DFT results

According to DFT (r2SCAN), the strontium zinc titanium oxide SrZn2Ti2O7 (Imm2) has a band center of the strongest IR absorption of 318 1/cm, a band strength A of the most intense IR absorption of 3760 km/mol, an infrared intensity sum of 13690 km/mol and a highest infrared-active longitudinal optical mode frequency of 816 1/cm.

According to DFT (r2SCAN), SrRuTeO6 (P312) (temp. 300 K) has a phononic part of the thermal conductivity for heat flow along the crystallographic a axis of 5.8 W/mK, a lattice thermal conductivity along [010] of 5.8 W/mK and a κ_lat (c axis) of 3.0 W/mK.

According to DFT (r2SCAN), strontium diselenite (P-1) has a mean Sr on-site force constant of 105 N/m, a mean Se on-site force constant of 539 N/m and a mean O on-site force constant of 224 N/m.

At the r2SCAN+rVV10 level, CdAl4Sb4S (R3m) (temp. 600 K) shows a cubic anharmonic force as a percentage of the harmonic force at classical thermal displacements of 25, a percentage contribution of four-phonon processes to the scattering of heat-carrying phonons of 32 and a percentage contribution of tunneling to thermal conductivity of 2.

According to r2SCAN and r2SCAN+rVV10, HfGe2F8 (C2/m) has a clamped-ion dielectric permittivity ε(∞) of 2.67, a vibrational part of the static dielectric constant of 56.6, a refractive index n of 1.64, a refractive index anisotropy (Δn) of 0.086, a reflectance R (hν < Eg) of 0.058 and an αe of 14.1 Å³ per formula unit.

At the DFT (r2SCAN) level, the barium strontium palladium oxide BaSrPdO3 (C2/m) shows a gravimetric heat capacity at constant volume (298 K) of 0.344 J/(g K).

At the r2SCAN+U level, CaMn2SnO6 (R3) shows a gravimetric heat capacity at constant volume (298 K) of 0.530 J/(g K).

According to DFT (r2SCAN), Gd2Hf2O5S2 (I4/mmm) has a gravimetric heat capacity at constant volume (298 K) of 0.279 J/(g K).

In the lab, Bi12SiO20 (I23) shows an electronic permittivity of 5.7 (long-wavelength limit of the refractive index squared). According to DFT (r2SCAN), Bi12SiO20 (I23) has a frequency of the strongest Raman-active phonon of 332 1/cm, a percentage of the total Raman spectral area in the strongest line of 20, a differential Raman cross section per unit volume of the strongest line of 620 ×10⁻⁹ per cm per sr, a total Raman scattering efficiency of 3100 ×10⁻⁹ per cm per sr and an average electronic permittivity εel of 5.63.

At the r2SCAN + spin-orbit coupling level, AgCuZrTe3 (C2/m) (remark: The undoped crystal's own electrons and holes change the coefficient by 10 μV/K or more up to 10¹⁸ per cm³ at 300 K, up to 10¹⁹ at 600 K and up to 10²⁰ at 900 K, and the second set's often at heavier doping and lower temperature too. Those values hang on the gap, and on giving electrons and holes the same relaxation time. r2SCAN usually makes a gap too narrow. HSE06 gives these bands a gap of 0.54 eV) shows a S (undoped, third-best conducting axis, 300 K) of 353 uV/K, a S (undoped, third-best conducting axis, 600 K) of 245 uV/K and a S (undoped, third-best conducting axis, 900 K) of 196 uV/K.

According to DFT (r2SCAN), SrGaPO (P6_3mc) (temp. 300 K) has a cubic anharmonic force as a percentage of the harmonic force at classical thermal displacements of 19, a percentage contribution of four-phonon processes to the scattering of heat-carrying phonons of 9 and a percentage contribution of tunneling to thermal conductivity of 1.

At the DFT (r2SCAN) level, chromium aluminium carbide (R-3m) shows a mean atomic volume of 11.9 Å^3/atom.

At the DFT (r2SCAN) level, the calcium tin nitride CaSnN2 (R-3m) shows a band center of the strongest IR absorption of 348 1/cm, a band strength A of the most intense IR absorption of 3742 km/mol, an infrared intensity sum of 5263 km/mol and a highest infrared-active longitudinal optical mode frequency of 621 1/cm.

According to r2SCAN+U, the manganese indium tungsten oxide MnInWO6 (P4_2nm) (remark: has imaginary modes) has a wavenumber of the most imaginary phonon mode of -225 1/cm and a frequency of the highest phonon mode of 846 1/cm.

According to DFT (r2SCAN), the silver ruthenium fluoride Ag6RuF12 (R-3) has a dNN(Ru–F) of 1.91 Å and a dNN(Ag–F) of 2.18 Å.

According to r2SCAN+U, the neodymium iron oxide Nd3FeO6 (Cmc2_1) has a per-axis rms displacement of Nd atoms from equilibrium at 298 K of 0.068 Å, a per-axis rms displacement of Fe atoms from equilibrium at 298 K of 0.071 Å and a per-axis rms displacement of O atoms from equilibrium at 298 K of 0.082 Å.